Calculated properties

hexagonal Mo3Mg2O8 (#186)
functional: DFT-HSE06
remark: doubtful: this method may have relaxed the cell to another structure than the given one
computed largest spacing between adjacent energy levels near the Fermi level: 1.906 eV
computed energy of the lowest unoccupied state relative to the highest occupied state: 1.906 eV

CsSnGaF6 (P1), neutral H interstitial, 27-atom cell
functional: DFT (LDA)
computed largest spacing between adjacent energy levels near the Fermi level: 2.132 eV
computed energy of the lowest unoccupied state relative to the highest occupied state: 0.438 eV

TlCuSe (P4/nmm), neutral Tl vacancy, 24-atom cell
functional: DFT-HSE06
computed largest spacing between adjacent energy levels near the Fermi level: 0.751 eV
computed energy of the lowest unoccupied state relative to the highest occupied state: 0.000 eV
measured: TlCuSe (P4/nmm): band gap 0.56 eV (polycrystal, doped, Arrhenius fit of Hall carrier density)

Pb5STe4 (C2/m)
functional: DFT-HSE06
computed largest spacing between adjacent energy levels near the Fermi level: 1.076 eV
computed energy of the lowest unoccupied state relative to the highest occupied state: 1.076 eV

hexagonal perovskite Ta4Ba5O15, Sc_Ta (3-fold site), 1 out of 4
functional: DFT-PBEsol
computed largest spacing between adjacent energy levels near the Fermi level: 2.614 eV
computed energy of the lowest unoccupied state relative to the highest occupied state: 0.000 eV
measured: undoped Ta4Ba5O15 (hexagonal layered perovskite, P-3m1): optical gap 3.97 eV (powder, 298 K, UV-vis diffuse reflectance)

GaAl2P3 (P63mc)
functional: WC
computed largest spacing between adjacent energy levels near the Fermi level: 1.417 eV
computed energy of the lowest unoccupied state relative to the highest occupied state: 1.417 eV

monoclinic VSrSi2O7 (#11), Nb_V, 1 out of 4
functional: r²SCAN+rVV10
remark: doubtful: the run may have ended in a false, metastable or unconverged electronic or spin state
computed largest spacing between adjacent energy levels near the Fermi level: 1.848 eV
computed energy of the lowest unoccupied state relative to the highest occupied state: 0.701 eV

orthorhombic BiPO4 (bismuth phosphate) (#63), Se_O (site 2 of 2), 3.12% Se doping
functional: DFT-HSE06
computed largest spacing between adjacent energy levels near the Fermi level: 4.510 eV
computed energy of the lowest unoccupied state relative to the highest occupied state: 4.510 eV
measured: undoped BiPO4 (phase not stated): band gap 3.7 eV

orthorhombic AlIn3P2Sb2 (#38), P_Sb (q = 0) (next to 2 Al and 2 In), supercell of 32 atoms
functional: DFT-HSE06
computed largest spacing between adjacent energy levels near the Fermi level: 0.632 eV
computed energy of the lowest unoccupied state relative to the highest occupied state: 0.632 eV

trigonal ordered InP0.75As0.25 (#156), Sn_In (site 4 of 8), 1 out of 24
functional: DFT-HSE06
computed largest spacing between adjacent energy levels near the Fermi level: 0.713 eV
computed energy of the lowest unoccupied state relative to the highest occupied state: 0.000 eV

NbV3O10 (Pm), Ta substituting for V (site 1 of 3), 16.7% Ta
functional: DFT-PBEsol
computed largest spacing between adjacent energy levels near the Fermi level: 1.343 eV
computed energy of the lowest unoccupied state relative to the highest occupied state: 1.343 eV

CdZn2S2Te (P3m1), neutral Li interstitial, 24-atom cell
functional: DFT-r2SCAN
computed largest spacing between adjacent energy levels near the Fermi level: 0.733 eV
computed energy of the lowest unoccupied state relative to the highest occupied state: 0.000 eV

monoclinic CN5H4Cl (#9)
functional: DSH
computed largest spacing between adjacent energy levels near the Fermi level: 7.829 eV
computed energy of the lowest unoccupied state relative to the highest occupied state: 7.829 eV

rhombohedral NbSc2LiO6 (#146), Pb_Li, 1 out of 4
functional: r²SCAN+rVV10
computed largest spacing between adjacent energy levels near the Fermi level: 2.336 eV
computed energy of the lowest unoccupied state relative to the highest occupied state: 0.579 eV

hexagonal Mg3Ca4H14 (#189)
functional: DFT-HSE06
computed largest spacing between adjacent energy levels near the Fermi level: 4.137 eV
computed energy of the lowest unoccupied state relative to the highest occupied state: 4.137 eV

rhombohedral Cu3TeS3F (#160)
functional: sX-LDA
computed largest spacing between adjacent energy levels near the Fermi level: 1.270 eV
computed energy of the lowest unoccupied state relative to the highest occupied state: 1.270 eV

AlB2P3 (P3m1)
functional: DFT-HSE06
computed largest spacing between adjacent energy levels near the Fermi level: 0.715 eV
computed energy of the lowest unoccupied state relative to the highest occupied state: 0.715 eV

orthorhombic ordered Sn0.125Ge0.25Si0.625 (#38), Sb_Sn, 25% Sb doping
functional: DFT-HSE06
computed largest spacing between adjacent energy levels near the Fermi level: 0.417 eV
computed energy of the lowest unoccupied state relative to the highest occupied state: 0.000 eV

monoclinic Al3Ga2BAs6 (#8)
functional: DFT-PBEsol
computed largest spacing between adjacent energy levels near the Fermi level: 0.488 eV
computed energy of the lowest unoccupied state relative to the highest occupied state: 0.488 eV

tetragonal Sn2Ge5Si5 (#115), Ga_Sn, 1 out of 4
functional: SCAN
computed largest spacing between adjacent energy levels near the Fermi level: 0.280 eV
computed energy of the lowest unoccupied state relative to the highest occupied state: 0.000 eV

half-Heusler PtTiGe (#216), Au_Ti, 1 out of 8
functional: HLE16
computed largest spacing between adjacent energy levels near the Fermi level: 0.379 eV
computed energy of the lowest unoccupied state relative to the highest occupied state: 0.000 eV

Ga2AsSb (P1), Ge substituting for Ga (site 8 of 8), 1 in 16
functional: DFT-HSE06
computed largest spacing between adjacent energy levels near the Fermi level: 0.498 eV
computed energy of the lowest unoccupied state relative to the highest occupied state: 0.000 eV
measured: undoped GaAs0.5Sb0.5 (alloy, F-43m): band gap 0.81 eV

AcRhH6 (R-3m)
functional: DFT-HSE06
computed largest spacing between adjacent energy levels near the Fermi level: 3.187 eV
computed energy of the lowest unoccupied state relative to the highest occupied state: 3.187 eV

monoclinic indium tantalate, Lu_Ta, 1 out of 4
functional: DD-PBE0
computed largest spacing between adjacent energy levels near the Fermi level: 3.353 eV
computed energy of the lowest unoccupied state relative to the highest occupied state: 2.012 eV
cell spin magnetic moment: 2 Bohr magnetons
largest local magnetic moment (spin contribution): 0.760 Bohr magnetons